Simulation summary

compound, space group, system, theory, remark, result, measured
VS2, -, "sheet, +0.75% uniaxial strain in its plane, at right angles to a shortest lattice vector", revPBE, without LO-TO splitting, highest optical phonon frequency at Γ 414 cm-1, -
ordered Cd0.5Zn0.5S, P-4m2, lattice parameters set to CdZnSe2 values, HSE06@PBE, -, "calculated direct gap Eg,dir 2.017 eV", -
ZnSiO3 (zinc metasilicate), R32, "ε_[0001] = -1%, uniaxial", PBEsol, -, average Poisson strain 0.206 %, -
HfVN2, Pmmn, -, r2SCAN, -, Debye temperature from elastic constants 591.1 K, -
Ba2MnMoO6, Fm-3m, -, PBE+U, -, calculated Eg 0.00 eV, -
cubic chromium nitride, -, -, PBEsol, not the ground state, bulk modulus B 223 GPa, "bulk modulus 257 GPa (powder, 300 K, synchrotron X-ray diffraction in a large-volume press)"
Sb2Te3 (antimony telluride), -, freestanding sheet, HSE06, -, E_vac − E_CBM 4.29 eV, -
ScP2, P6/mmm, -, r2SCAN, doubtful: it includes the strain energy of another functional's geometry, ΔEf -0.54 eV atom⁻¹, -
Fe2Co2Ni3, I4mm, -, EAM (force field), -, softest optical mode frequency at q = 0 (negative if unstable) 91.20 cm-1, -
NaPF6, Fm-3m, -, GLLB-SC, -, "calculated direct gap Eg,dir 13.22 eV", -
Sr2TiRuO6, P4/mbm, +2% equibiaxial strain in (001), SevenNet-l3i5 (machine-learned potential), -, strain-induced change in total energy 8.157 meV atom⁻¹; mean in-plane normal stress in the tension-positive convention 5.249 GPa, -
rhombohedral sodium niobate, R3c, -, PBEsol, -, relative energy E_rel (reference: Pm-3m structure) -27.19 meV atom⁻¹, -
Sr2ScNbO6, P4/mmm, -, PBEsol, -, volume 13.1 A^3/atom, -
Hg2Zn3SeTe4, Imm2, +1.5% equibiaxial strain in (001), LDA, -, mean in-plane normal stress in the tension-positive convention 0.820 GPa, -
ordered Sn0.25Ge0.75Se, Pm, "+1.5% (001) biaxial strain, out-of-plane dimension fixed", rev-vdW-DF2, -, "calculated direct gap Eg,dir 0.807 eV", -
Pb3HfZr2O9, P3m1, -, LDA, doubtful: it includes the strain energy of another functional's geometry, ΔEf -2.97 eV atom⁻¹, -
Mg7Li, P-6m2, -1.5% equibiaxial strain in (0001), vdW-DF-C09, -, calculated Eg 0.00 eV, -
In9Ga3Se6TeS5, P31m, -1% equibiaxial strain in (0001), PBE+D3(BJ), -, CBM effective mass 0.12 m_e, -
ordered Ge0.2Si0.8C, P3m1, lattice parameters set to SnSi4C5 values, PBEsol, -, CBM effective mass 0.34 m_e, -
ordered GaP0.75Sb0.25, Amm2, -, SevenNet-l3i5 (machine-learned potential), -, volume 22.8 A^3/atom, -
rock-salt LiCl, Fm-3m, "+2% uniaxial strain along [111], other dimensions held", GW (G₀W₀@LDA), -, calculated Eg 8.83 eV, "unstrained LiCl (rock-salt, Fm-3m): band gap 9.5 eV (approximate)"
ScCdInO4, R3m, at 2.5 GPa, LDA, -, calculated Eg 1.35 eV, -
Sr2CuS3, P-6, lattice parameters set to Ba2CuS3 values, PBE, -, avg. NN distance rNN 2.526 angstrom; average distance from the Sr site to its first coordination shell 3.092 angstrom, -
V2MoReS8, -, freestanding sheet, PBE, -, a-axis lattice constant 6.324 angstrom; unit-cell edge length b 11.00 angstrom; avg. NN distance rNN 2.365 angstrom; thickness between the outermost atoms 3.051 angstrom; shortest bond length from S to its first coordination sphere 2.347 angstrom; longest center-to-vertex distance in the S coordination polyhedron 2.404 angstrom, -